Simulation summary

Calculations on ScSbS<sub>2</sub>F<sub>2</sub> (space group No. 31) with r2SCAN+D3(BJ) yield a calculated bandgap energy of 2.7 eV.
With HSE06, we obtain for Sr<sub>3</sub>GeO<sub>5</sub> (space group No. 215) (under an applied pressure of 20 GPa) a calculated bandgap energy of 4.2 eV.
Calculations on HgZn<sub>4</sub>SeTe<sub>4</sub> (space group No. 8) (-0.75% biaxial strain parallel to (001)) with HSE06 yield a calculated bandgap energy of 1.3 eV.
With r²SCAN, we obtain for TiSi<sub>4</sub>TaC<sub>6</sub> (space group No. 156) (+1.2% biaxial strain parallel to (10-10)) a calculated bandgap energy of 0.0 eV.
Calculations on Ga<sub>5</sub>N<sub>2</sub>As<sub>3</sub> (space group No. 119) with HSE06 yield a calculated bandgap energy of 0.8 eV.
Calculations on Na<sub>2</sub>ScO<sub>6</sub>Br (space group No. 148) (lattice parameters set to Na<sub>2</sub>ScO<sub>6</sub>I values) with rVV10 yield a calculated bandgap energy of 0.4 eV.
Calculations on Mg2NiO3 (space group Immm) (-1% uniaxial strain along [100]) with HSE06 yield a calculated bandgap energy of 5.3 eV.
With r2SCAN+rVV10, we obtain for intermetallic PdNi<sub>2</sub>Sn (space group No. 123) a calculated bandgap energy of 0.0 eV.
With r²SCAN, we obtain for TaInS<sub>2</sub> (tantalum indium sulfide) (space group No. 187) (-1.2% [0001] uniaxial strain) a calculated bandgap energy of 0.0 eV.
Calculations on Ca<sub>6</sub>SnS<sub>8</sub> (calcium tin sulfide) (space group No. 225) with PBEsol yield a calculated bandgap energy of 1.1 eV.
Calculations on Sr2CdO3 (space group I4/mmm) (at 8 GPa) with LDA (VWN) yield a calculated bandgap energy of 1.7 eV.
With MN12-SX, we obtain for Na2Al2SeS3 (space group P1) a calculated bandgap energy of 4.1 eV.
Calculations on intermetallic VAg (space group No. 129) with HSE06 yield a calculated bandgap energy of 0.0 eV.
Calculations on intermetallic WCo<sub>3</sub>Al<sub>2</sub> (space group No. 123) (-1.5% biaxial strain parallel to (001)) with HSE06 yield a calculated bandgap energy of 0.0 eV.
Calculations on intermetallic YGa<sub>3</sub> (space group No. 221) with HSE06 yield a calculated bandgap energy of 0.0 eV.
With r2SCAN+D3(BJ)-ATM, we obtain for BaSrC<sub>4</sub> (barium strontium carbide) (space group No. 2) a calculated bandgap energy of 2.5 eV.
Calculations on intermetallic Ta<sub>5</sub>Pd<sub>2</sub> (space group No. 139) (under biaxial strain of +2.4% in the (001) plane, other dimensions fixed) with HSE06 yield a calculated bandgap energy of 0.0 eV.
Calculations on intermetallic Re<sub>3</sub>Ga (space group No. 225) with HISS yield a calculated bandgap energy of 0.0 eV.
Calculations on Ag<sub>2</sub>CuSbSe<sub>4</sub> (space group No. 82) (lattice parameters set to Ag<sub>2</sub>CuPSe<sub>4</sub> values) with r2SCAN+D3(BJ) yield a calculated bandgap energy of 0.0 eV.
Calculations on intermetallic ZrRh<sub>2</sub>Au (space group No. 123) with HSE06 yield a calculated bandgap energy of 0.0 eV.
With HISS, we obtain for RbAgMg<sub>2</sub>Sb<sub>2</sub> (rubidium silver magnesium antimonide) (space group No. 99) a calculated bandgap energy of 0.0 eV.
Calculations on TiInSi (titanium indium silicide) (space group No. 63) with HSE06 yield a calculated bandgap energy of 0.0 eV.
With GAM, we obtain for Y<sub>2</sub>Fe<sub>4</sub>SiGe<sub>3</sub> (space group No. 38) (remark: doubtful: it relaxed to a cell whose proportions differ from the given one's by over 8%) a calculated bandgap energy of 0.0 eV.
Calculations on intermetallic Mo<sub>5</sub>W (space group No. 123) (lattice parameters set to Ta<sub>5</sub>W values) with GAM yield a calculated bandgap energy of 0.0 eV.
Calculations on CdZnSeTe (space group No. 25) (+1% biaxial strain parallel to (001)) with HSE06 yield a calculated bandgap energy of 1.5 eV.
With HSE06, we obtain for InGa<sub>4</sub>AsSb<sub>4</sub> (space group No. 160) a calculated bandgap energy of 0.0 eV.
With HSE06, we obtain for cubic BAs (space group No. 216) a calculated bandgap energy of 1.8 eV. Measurements on it find a band gap of 1.83 eV (zincblende, single crystal, UV-Vis transmission).
With r2SCAN+rVV10, we obtain for Ba3P2O2Te6 (space group P-3m1) a calculated bandgap energy of 0.0 eV.
With HSEsol, we obtain for intermetallic TiPtAl<sub>2</sub> (space group No. 123) a calculated bandgap energy of 0.0 eV.
With PBEsol, we obtain for ZrSi<sub>4</sub>C<sub>5</sub> (space group No. 156) a calculated bandgap energy of 1.0 eV.
With PBEsol+D3, we obtain for Rb<sub>2</sub>NaAuO (rubidium sodium gold oxide) (space group No. 123) (lattice parameters set to K<sub>2</sub>NaAuO values) (remark: doubtful: the gap is so narrow that the bands may be crossed or inverted) a calculated bandgap energy of 0.1 eV.
With evGW@r2SCAN, we obtain for ZrSnPtSe6 (space group Cm) a calculated bandgap energy of 1.6 eV.